Calculated properties

compound; space group; case; functional; remark; result; observed
La3CoTiO8; Cmcm; -; PBE+U; -; "lattice constant a 6.051 Å; lattice constant b 17.12 Å; lattice constant c 7.387 Å"; -
Al4PN3; P-43m, No. 215; -; r2SCAN+D3(BJ); -; "Vickers hardness (empirical estimate) 14.50 GPa; longitudinal speed of sound in a polycrystal 9.886 km/s; transverse speed of sound in a polycrystal 5.641 km/s; elastic Debye temperature 805.5 K"; -
pyrochlore Lu2Ti2O7; Fd-3m, No. 227; -; DFT-HSE06; -; theoretical band gap 4.25 eV; -
WZ InAs; -; -; SevenNet-0 (machine-learned potential); without LO-TO splitting; highest zone-center phonon 189 cm-1; InAs (P63mc): highest zone-centre phonon = 217.2 cm⁻¹ (nanostructure, 78 K, Raman scattering)
SnZrS4; P-3m1; -; PBE+D3(BJ); -; "lowest optical phonon at the zone centre (negative if imaginary) 19.95 cm⁻¹; mean electronic relative permittivity 8.977; long-wavelength refractive index (mean over directions) 2.996"; -
Mn5Si3; P63/mcm, No. 193; +3% biaxial strain in the (0001) plane, other dimensions held; DFT-PBEsol; -; "mean distance to the nearest neighbour 2.326 Å; shortest distance from Si to its first shell of neighbours 2.346 Å; longest distance from Si to its first shell of neighbours 2.709 Å"; -
Zn2InPO2; I4/mmm; -; DFT-PBEsol; -; theoretical band gap 0.00 eV; -
high-temperature clinoenstatite (MgSiO3); C2/c; -; DFT (LDA); -; volume 10.5 Å³/atom; MgSiO3 (Pbca): volume = 10.42 Å³/atom (diffraction)
cubic LaAlO3; -; +2.25% shear strain between [001] and [110]; DFT-PBEsol; without LO-TO splitting; highest zone-center phonon 688 cm-1; -
ZnCdIn4Se8; C2, No. 5; +1% uniaxial strain along [001]; DFT-PBEsol; -; "hole mass (harmonic mean over directions) 0.234 m_e; energy relative to the unstrained cell 0.326 meV/atom; uniaxial stress, positive in tension 0.453 GPa"; -
RuFe2Pd; P4/mmm, No. 123; -; DFT-PBEsol; doubtful; magnetic moment 0.00 μB/atom; -
ZnSiN2; P3m1, No. 156; +3.6% biaxial strain in the (0001) plane; DFT-PBEsol; -; theoretical smallest direct gap 0.374 eV; -
LuAl3O6; R3, No. 146; -; DFT (LDA); -; theoretical smallest direct gap 5.089 eV; -
MnCo3; Pm-3m; -; DFT-PBEsol; -; formation energy 0.02 eV/atom; -
BaPbZr2O6; Pmm2; +2.25% shear strain between [001] and [100]; DFT-PBE; -; electron effective mass 0.69 m_e; -
InTe2; P-3m1, No. 164; +2% biaxial strain in the (001) plane, other dimensions held; PW91; -; "density of states within about 0.2 eV of the Fermi level 0.632 states/eV per atom; energy relative to the unstrained cell 7.015 meV/atom; mean in-plane stress, positive in tension 1.780 GPa"; -
Mo3Se5S; -; sheet, +1.5% biaxial strain in its plane; r2SCAN+rVV10; doubtful; ionization potential 5.83 eV; -
ZrWB4; P-6m2, No. 187; +5.4% shear strain between [1-100] and [0001]; DFT-PBE; -; "mean distance to the nearest neighbour 1.977 Å; shortest distance from B to its first shell of neighbours 1.769 Å; longest distance from B to its first shell of neighbours 1.881 Å"; -
In2AlAs3; P3m1, No. 156; on the lattice of In2AlP3; DFT-PBEsol; -; "mean distance to the nearest neighbour 2.455 Å; mean distance from the As site to its 4 nearest neighbours 2.488 Å"; -
GeBiGaTe4; I-4m2, No. 119; -; PET-OMAD-S (machine-learned potential); -; formation energy -0.03 eV/atom; -
39R-SiC; -; +2.25% uniaxial strain along [0001]; GFN1-xTB (tight binding); -; hole mass (harmonic mean over directions) 1.067 m_e; unstrained SiC (phase not stated): hole mass = 1 m_e
In4P3N; P-43m, No. 215; +1.6% biaxial strain in the (001) plane, other dimensions held; DFT-PBE; doubtful; density of states within about 0.2 eV of the Fermi level 0.034 states/eV per atom; -
Cs2PtBr6; Fm-3m; on the lattice of Cs2PtCl6; DFT-PBEsol; -; "mean distance to the nearest neighbour 2.722 Å; mean distance from the Br site to its first shell of neighbours 2.469 Å"; -
Dion–Jacobson layered perovskite CsLaNb2O7; -; +2% uniaxial strain along [100]; HSE06@PBE; -; theoretical band gap 3.45 eV; -